First-principles data

At the r2SCAN meta-GGA level, Ti3Co5 (Cmmm) shows a volume of 12.6 Å³ per atom.
According to r2SCAN meta-GGA, Ca2 Ni3 P4 (#115) has a volume of 15.3 Å³ per atom.
At the r2SCAN meta-GGA level, O7 Pd1 Y4 (#2) shows a volume of 13.3 Å³ per atom.
According to r2SCAN+rVV10, Ba1 Cd1 P2 Rb2 (#26) has a volume of 31.0 Å³ per atom.
At the r2SCAN meta-GGA level, Ru2 Sn3 Sr1 (#63) shows a volume of 22.3 Å³ per atom.
At the r2SCAN+U level, Ca2 Cr3 O8 (#2) shows a volume of 11.7 Å³ per atom.
According to r2SCAN+rVV10, Y2MgTe3 (R-3c) has a volume of 29.2 Å³ per atom.
According to r2SCAN+rVV10, As1 Ge1 Se2 Th4 (#10) has a volume of 26.8 Å³ per atom.
At the r2SCAN meta-GGA level, Ag5 Au5 Cu2 (#12) shows a volume of 16.5 Å³ per atom.
When C18H18O2 (P-1) is measured, the volume is 9.13 Å³/atom (173 K, diffraction). According to r2SCAN+rVV10, C18H18O2 (P-1) has a volume of 8.6 Å³ per atom.
According to r2SCAN meta-GGA, Al1 Ga2 Pt5 (#55) has a volume of 14.8 Å³ per atom.
According to r2SCAN+rVV10, Br8 Ce1 Li2 Sn1 (#2) has a volume of 31.0 Å³ per atom.